At the vdW-DF-cx level, Pt8GeSi7 (space group Pm) (-2.4% biaxial strain in the (001) plane) shows a computed bandgap of 0.00 eV.
At the LDA (VWN) level, titanium phosphide (space group Fm-3m) (started as rocksalt) (remark: doubtful: it includes the strain energy of another functional's geometry) shows a ΔE relative to P63/mmc of -45.21 meV/atom.
At the PBE+D3(BJ) level, Hf2SSe3 (space group P3m1) (remark: without LO-TO splitting) shows a highest optical phonon frequency at Γ of 303 cm^-1.
According to r²SCAN, ordered Ge0.5Si2Sn0.5C2 (space group P3m1) (+2% biaxial strain in the (10-10) plane) (remark: doubtful) has an energy relative to the unstrained structure of 11.61 meV/atom.
According to GGA-PBE, CoNiIn (space group P3m1) (+2% biaxial strain in the (0001) plane) has a net magnetic moment μ of 0.40 Bohr magnetons per atom.
According to optB88-vdW, ordered Sc0.4In0.4Ga0.2N (space group R3m) (remark: doubtful: it includes the strain energy of another functional's geometry) has an enthalpy of formation of -0.79 eV/atom.
At the GGA-PBE level, TaFePtNi (space group P4mm) shows an enthalpy of formation of -0.24 eV/atom.
At the revTPSS level, NaLaRuTaO6 (space group F-43m) shows a net magnetic moment μ of 0.10 Bohr magnetons per atom.
According to GGA-PBE, NaBiTi2O6 (space group P4mm) has a lowest ω_opt(Γ) (< 0 if imaginary) of 82.19 cm^-1, an orientationally averaged electronic relative permittivity εr,∞ of 5.196, a static refractive index n(0) averaged over directions of 2.280 and an optical birefringence (extraordinary minus ordinary) of -0.091. Experimentally, NaBiTi2O6 (alloy, R3c) has a refractive index of 2.321 (film, transmission fringes).
According to DFT-LDA, Ag4AsCl (space group R-3m) has a N(E) within ~0.2 eV of EF of 0.199 states/eV per atom.
At the DFT-LDA level, Na2TiMoO6 (space group P4/mmm) shows a N(E) within ~0.2 eV of EF of 0.082 states/eV per atom.
According to GGA-PBEsol, Sr2HfPbO6 (space group P4/mmm) has a C33 of 297.8 GPa, a C44 of 61.80 GPa, a Poisson's ratio from the Hill-averaged bulk and shear moduli of 0.272, a longitudinal wave speed cL in a polycrystal of 5.822 km s⁻¹, a transverse elastic wave velocity in the polycrystal of 3.260 km s⁻¹ and a θD from elastic constants of 444.2 K.
According to GGA-PBE, HfV3Mn12 (space group Pmm2) has an average volume per atom of 12.3 Å³/atom.
At the GW (G0W0 from PBE) level, CuAu-ordered In0.5Ga0.5P (space group P-4m2) shows a computed direct gap Eg,dir of 1.402 eV. In experiments on In0.5Ga0.5P (alloy, F-43m), the band gap is 1.9 eV (298 K, direct, random alloy (disordered Ga/In)).
According to DFT-LDA, rock salt germanium selenide (space group Fm-3m) has an average volume per atom of 21.0 Å³/atom. When GeSe (Pnma) is measured, the volume is 22.91 Å³/atom (diffraction).
According to SevenNet-0 (machine-learned potential), Sn2GePb (space group P3m1) (remark: without LO-TO splitting) has a highest optical phonon frequency at Γ of 189 cm^-1.
According to GGA-PBE, iron(II) oxide (space group P42/mmc) (remark: not the ground state) has an average volume per atom of 10.4 Å³/atom. In the lab, FeO (R-3m) shows a volume of 10.07 Å³/atom (8 K, diffraction).
At the HSEsol level, HgSnSe2 (space group R-3m) shows a computed bandgap of 0.00 eV.
According to GGA-PBEsol, Sc5Al2N7 (space group R-3m) (+2% uniaxial strain along [0001]) has a computed direct gap Eg,dir of 1.153 eV.
According to GGA-PBEsol, scheelite-type yttrium orthovanadate has a static εr of 16.4. Experimentally, YVO4 (I41/amd) has a static permittivity of 9.9 (polycrystal, microwave dielectric measurement).
At the PBE+U level, CsAgCrF6 (space group Imma) shows an enthalpy of formation of -2.57 eV/atom.
According to DFT-LDA, Ga3AlIn2N6 (space group P31m) (+3% uniaxial strain along [1-100]) has a hole effective mass mh* harmonically averaged over directions of 0.376 m_0.
According to SevenNet-l3i5+D3(BJ) (machine-learned potential), cubic perovskite CaSnO3 (space group Pm-3m) has an enthalpy of formation of -2.18 eV/atom.
According to GGA-PBE, IGZO (space group R3m) (+0.75% biaxial strain in the (0001) plane) has an average volume per atom of 12.2 Å³/atom.
According to WC, an ultrathin sheet of PbSnO2 (+1.6% biaxial strain in its plane) (remark: doubtful) has a me* of 0.78 m_0.
According to GGA-PBEsol, YScTa2Ga4As4 (space group C222) (+2% uniaxial strain along [100], other dimensions held) has a ⟨dNN⟩ of 2.689 Å, a minimum first-shell coordination distance d_min of Y of 2.772 Å and a longest center-to-vertex distance in the Y coordination polyhedron of 3.442 Å.
At the MACE-MPA-0 (machine-learned potential) level, Zr2CrN (space group P63/mmc) (remark: without LO-TO splitting) shows a highest optical phonon frequency at Γ of 381 cm^-1.
At the TPSS level, Ni3AlC (space group Pm-3m) (remark: doubtful: the average over energy may be far from the value at the Fermi level itself, and can even change the other way) shows a N(E) within ~0.2 eV of EF of 0.404 states/eV per atom.
At the GGA-PBE level, CdZn4Se5 (space group I-4m2) shows an average volume per atom of 25.3 Å³/atom.
At the EAM (force field) level, Fe2Co2Pt (space group R3m) (remark: without LO-TO splitting) shows a highest optical phonon frequency at Γ of 285 cm^-1.
According to LAK, ordered Rb0.5Na0.5TaO3 (space group P4/mmm) (on the lattice of KNaTa2O6) has a computed direct gap Eg,dir of 2.989 eV.
According to GGA-PBEsol, a sheet of MoO3 has a conduction band minimum below the vacuum level of 6.85 eV.